Within DFT (r2SCAN), Ba2Sr3(BO3)3Cl (C2221) is found to have a volume per atom of 15.7 Å³ per atom.

tetragonal Ba3RhNb4O15 (P4/mbm, no. 127) was studied in DFT (r2SCAN), where its volume per atom equals 13.7 Å³ per atom.

AgAu2AsS4 (I-42m) was studied in DFT (r2SCAN), where its volume per atom equals 22.3 Å³ per atom.

orthorhombic VSe5 (Cmcm, no. 63) was studied in r²SCAN+rVV10, where its volume per atom equals 23.9 Å³ per atom.

Within DFT (r2SCAN), cubic La3ZrN4 (I-43m, no. 217) is found to have a volume per atom of 16.6 Å³ per atom.

Within r²SCAN+rVV10, La2GeTe4 (P-4m2) (no spin) is found to have a volume per atom of 32.0 Å³ per atom.

Within r²SCAN+rVV10, ScSbS3 (Pnma) is found to have a volume per atom of 21.9 Å³ per atom.

IrZn2Sb (C2/m) was studied in r²SCAN+rVV10, where its volume per atom equals 17.1 Å³ per atom.

Zn3ZrS5 (Pmn21) (no spin) was studied in r²SCAN+rVV10, where its volume per atom equals 20.3 Å³ per atom.

Within DFT (r2SCAN), rhombohedral Dy2Mn3Si (R-3m, no. 166) is found to have a volume per atom of 18.8 Å³ per atom.

Within DFT (r2SCAN), monoclinic Ge2O(BO3)2 (Cm, no. 8) is found to have a volume per atom of 16.0 Å³ per atom.

Within DFT (r2SCAN), Ni2Pd3Au (P4mm) is found to have a volume per atom of 14.0 Å³ per atom.

tetragonal Pt2Si (I4/mmm, no. 139) was studied in DFT (r2SCAN), where its volume per atom equals 15.4 Å³ per atom. In experiments on it, the volume is 15.49 Å³/atom (diffraction).

Within r²SCAN+rVV10, rhombohedral B6C12N7 (R-3c, no. 167) is found to have a volume per atom of 8.8 Å³ per atom.

InTaO2 (P21/m) was studied in DFT (r2SCAN), where its volume per atom equals 17.5 Å³ per atom.

orthorhombic Sr3Tm2Si5 (Cmcm, no. 63) was studied in DFT (r2SCAN), where its volume per atom equals 26.9 Å³ per atom.